First-principles data

Crystal, Symmetry, Case, Functional, Remark, Result, lab value
Hf2ZrNbO8, P-4m2, -1.5% uniaxial strain along [110], PBE, -, computed bandgap 0.00 eV, -
MnPbO3, R3c, -, PBEsol, not the ground state, ΔH_f -1.48 eV per atom, -
InSbTe3, R3m, -, r²SCAN+rVV10, doubtful, mean density of states in a window of roughly ±0.2 eV centred on E_F 0.115 states/eV per atom, -
ScInN2, R-3m, +1.6% biaxial strain in the (0001) plane, PBEsol, -, strain perpendicular to the (0001) plane -0.900 %, -
Pb2SnTiO6, P4mm, "+2.4% strain along [110], no Poisson relaxation", PBE, -, hole effective mass (harmonic mean over directions) 0.655 mₑ; E(ε) − E(0) 4.592 meV atom⁻¹; longitudinal stress in uniaxial tension (+) or compression (−) 4.654 GPa, -
InBAsBi, R3m, -, PBE+D3(BJ), -, average volume per atom 21.9 A^3/atom, -
Nb2WCN2, P3m1, under uniaxial strain of +1.6% in the [0001] direction, PBE, -, mean density of states in a window of roughly ±0.2 eV centred on E_F 0.160 states/eV per atom; E(ε) − E(0) 5.878 meV atom⁻¹; longitudinal stress in uniaxial tension (+) or compression (−) 11.17 GPa, -
aluminum monophosphide (AlP), P6_3/mmc, "2 GPa, relaxed from P63/mmc", LDA, -, mean Fermi speed 4.923 10⁵ m/s, -
Pb2ZrSnO6, P4/mmm, -, PBE, -, electron effective mass 0.26 mₑ, -
WVS4, P-6m2, -, LDA, doubtful, average volume per atom 16.5 A^3/atom, -
Mg5Zn2O7, C2/m, under uniaxial strain of +1.5% in the [010] direction, MACE-MPA-0+D3(BJ) (machine-learned potential), -, average volume per atom 9.6 A^3/atom, -
tungsten monophosphide (WP), P-6m2, -, PBE, -, elastic constant C13 167.9 GPa; elastic constant C33 514.1 GPa; elastic constant C44 170.7 GPa; Poisson's ratio (Hill) 0.253; polycrystalline longitudinal sound velocity 5.919 km/s; polycrystalline transverse sound velocity 3.402 km/s, -
CsNaPdI2Br4, I-4m2, pressurized to 6 GPa, LDA, -, average volume per atom 26.1 A^3/atom, -
LaTaCoAu, Amm2, -, MACE-MPA-0 (machine-learned potential), -, lowest zone-center optical phonon frequency (negative if imaginary) 53.64 cm^-1, -
In2AlAs3, P3m1, -, PBE+D3(BJ), doubtful: the gap is so narrow that the bands may be crossed or inverted, computed bandgap 0.14 eV, -
10H-SiC, P3m1, -, PET-OMat-S (machine-learned potential), -, average volume per atom 10.5 A^3/atom, volume 10.34 Å³/atom (diffraction)
Li2PbNb2O7, I4/mmm, -, SevenNet-l3i5 (machine-learned potential), -, average volume per atom 12.4 A^3/atom, -
AlP2N3, C2/m, -1% (001) biaxial strain, rev-vdW-DF2, doubtful, mean density of states in a window of roughly ±0.4 eV centred on E_F 0.174 states/eV per atom, -
ordered K0.5Na0.5Pt2Se1.5S1.5, Cm, -0.8% (001) biaxial strain, PBE, -, E(ε) − E(0) 1.083 meV atom⁻¹; mean in-plane stress σ_∥ (positive = tensile) -0.779 GPa, -
Na3Li3Cl4I2, P2/m, -3% (100) biaxial strain, PET-MAD-S 1.6+D3(BJ) (machine-learned potential), -, average volume per atom 21.2 A^3/atom, -
Zr5Ge3, P63/mcm, -, PBEsol, -, a 8.016 Å; length of lattice vector c 5.552 Å; calculated density 7.245 g/cm³; average nearest-neighbour interatomic distance 2.748 Å; shortest center-to-vertex distance in the Ge coordination polyhedron 2.738 Å; largest Ge–ligand distance in the first coordination shell 3.302 Å, "a = 7.99, c = 5.59 Å (D8_8), density 7.29 g/cm³ (Mn5Si3 type, x-ray density)"
Pb3HfF10, Pmmm, -, HSE06@PBE, -, computed lowest direct bandgap 4.730 eV, -
fcc elemental tantalum, -, -, PBEsol, -, average volume per atom 18.2 A^3/atom, Ta (P-421m): volume 18.41 Å³/atom (diffraction)
ZrCrN2, P4/mmm, +2.25% (001) biaxial strain, PBEsol, -, strain perpendicular to the (001) plane -0.714 %, -